{"compound": "α-SnO", "system": "neutral interstitial Sn, 32 atoms per supercell", "method": "PBE+D3(BJ)", "maximum atomic displacement in the host lattice [angstrom]": 0.803}
{"compound": "Cl1 Li3 O1", "space_group": "Pm3̄m", "system": "F substitutional on O, 1 in every 8 substituted", "method": "PBEsol", "energy of substitution [eV]": 1.88}
{"compound": "H6 K1 Rb2 Sc1", "space_group": "Fm3̄m", "method": "PBE", "remark": "without LO-TO splitting", "highest phonon wavenumber at q = 0 (without LO–TO splitting) [1/cm]": 1396}
{"compound": "La1 Nb1 O4", "space_group": "I4₁/a", "system": "Ti substitutional on Nb, 1 in every 4 substituted", "method": "PBE", "cell length a [angstrom]": 5.415, "unit cell dimension c [angstrom]": 11.75, "doped-site bond distance d_avg, averaged over the 4 nearest neighbours [angstrom]": 1.852, "relative change in mean atomic volume [%]": -0.604}
{"compound": "rocksalt ScP", "system": "neutral interstitial O atom, 32 atoms per supercell", "method": "PBEsol", "electronic density of states near the Fermi level (within about 0.4 eV) [states/eV per atom]": 0.150}
{"compound": "Co1 Fe1 La4 Mn2 Sn4", "space_group": "I4̄2m", "method": "PBE", "calculated energy band gap [eV]": 0.00}
{"compound": "ordered W₀.₅Mo₀.₅Se₂", "space_group": "P6̄m2", "system": "-1.2% biaxial strain in the (0001) plane", "method": "HSE06", "calculated widest band gap in the vicinity of the Fermi level [eV]": 1.336, "calculated gap between the highest occupied and lowest unoccupied levels [eV]": 1.336, "measured": "W0.5Mo0.5Se2 (monolayer, P63/mmc): optical gap 1.57 eV (monolayer, 300 K, photoluminescence)"}
{"compound": "ordered TiNb₀.₅Ta₀.₅Al₄", "space_group": "Cm", "method": "PBEsol", "enthalpy of formation [eV per atom]": -0.37}